Computed values

* rhombohedral CdPbSeTe [R3m], +1.6% uniaxial strain along [0001]: AM05 average volume per atom 28 A^3/atom
* trigonal WSTe [P3m1], on the lattice of HfSTe: rVV10 Fermi velocity averaged over the Fermi surface 1.544 10⁵ m/s
* rhombohedral Fe3Co3Si2 (iron cobalt silicide) [R3m], -3% biaxial strain in the (0001) plane: WC max. atomic spin moment ms 2.616 μB
* hexagonal K6ZnSe4 (potassium zinc selenide) [P63mc], +1.5% biaxial strain in the (0001) plane: PET-OMat-S (machine-learned potential) energy relative to the unstrained structure 1.594 meV/atom, mean in-plane normal stress in the tension-positive convention 0.500 GPa
* rhombohedral CuLiFBr [R3m]: PET-MAD-S 1.6 (machine-learned potential) lowest zone-centre optic mode frequency (negative when imaginary) 63.78 1/cm
* KEuHfMoO6 [F-43m]: GGA-PBEsol (remark: doubtful) average DOS within approximately ±0.2 eV of the Fermi level 0.532 states/eV per atom, spin polarization near the Fermi level 49.75 %
* monoclinic Al2Ga4N3P3 [Cm], -1.5% biaxial strain in the (100) plane: GGA-PBEsol average volume per atom 15 A^3/atom
* tetragonal barium calcium tungstate [I4/m], -1.5% biaxial strain in the (110) plane: vdW-DF calculated Eg 2.8 eV [experiment: unstrained Ba2CaWO6 (I4/m): band gap = 3.6 eV (powder, diffuse reflectance)]